First-principles data

We ran r2SCAN on VW4Sb [P4/nmm, no. 129] and found that its formation energy per atom is 0.0 eV/atom.

When CrTe7O16 [P1, no. 1] is calculated with r2SCAN, the formation energy per atom is -1.2 eV/atom.

When Nb3Ge [P4/mmm, no. 123] is calculated with r2SCAN, the formation energy per atom is -0.3 eV/atom.

When La4AcNi2Pd2In [Pmmm, no. 47] is calculated with r2SCAN, the formation energy per atom is -0.5 eV/atom.

When BaMg6Al6Ti2O20 [R-3, no. 148] is calculated with r2SCAN+U, the formation energy per atom is -3.2 eV/atom.

We ran r2SCAN on ScZrCu2As3 [P63mc, no. 186] and found that its formation energy per atom is -0.9 eV/atom.

When CsLa4InTe4 [P2/m, no. 10] is calculated with r2SCAN+rVV10, the formation energy per atom is -1.5 eV/atom.

We ran r2SCAN on CsCuThSe3 [Cmcm, no. 63] and found that its formation energy per atom is -1.6 eV/atom.

When Sr9Y2Bi2Se9 [C2/m, no. 12] is calculated with r2SCAN, the formation energy per atom is -2.1 eV/atom.

When Ca3La2Ni7 [P-3m1, no. 164] is calculated with r2SCAN+rVV10, the formation energy per atom is -0.2 eV/atom.

When tetragonal BaWO4 is calculated with r2SCAN+rVV10, the formation energy per atom is -2.9 eV/atom. Experiment gives it a formation enthalpy of -1703 kJ/mol (298 K).

We ran r2SCAN+rVV10 on Sr2AlSi2O6N [P-421m] and found that its formation energy per atom is -3.1 eV/atom.

When NbInSi [P4/nmm, no. 129] is calculated with r2SCAN, the formation energy per atom is -0.1 eV/atom.

We ran r2SCAN on Zr5RuSb3 [P63/mcm, no. 193] and found that its formation energy per atom is -0.7 eV/atom.

When VW4MnZn6Al12 [Pm, no. 6] is calculated with vdW-DF-cx, the formation energy per atom is -0.1 eV/atom.

When La3TaN4 [C2/m, no. 12] is calculated with PBEsol, the formation energy per atom is -1.4 eV/atom.

When Pb18Ti5WO36 [Cm, no. 8] (treated as non-magnetic) is calculated with r2SCAN+rVV10, the formation energy per atom is -1.7 eV/atom.

We ran PBEsol on KMn8O16 [P4/n, no. 85] and found that its formation energy per atom is -1.8 eV/atom.

We ran r2SCAN+U on Mo3O8 [P21/m, no. 11] and found that its formation energy per atom is -1.9 eV/atom.

When V5Si14 [C2, no. 5] is calculated with r2SCAN, the formation energy per atom is -0.2 eV/atom.

We ran r2SCAN on Na2Ti2O5 [Ima2, no. 46] and found that its formation energy per atom is -2.9 eV/atom. As measured, Na2Ti2O5 (orthorhombic) has a formation enthalpy of -2513.7 kJ/mol (298 K).

We ran r2SCAN on C15b ZrNi5 and found that its formation energy per atom is -0.3 eV/atom. In experiments on it, the formation enthalpy is -209.9 kJ/mol (powder, calorimetry).

When TcSi23O48 [C2, no. 5] is calculated with r2SCAN, the formation energy per atom is -2.9 eV/atom.

We ran r2SCAN on Ca2IrPd7Al2 [Pmmm] and found that its formation energy per atom is -0.6 eV/atom.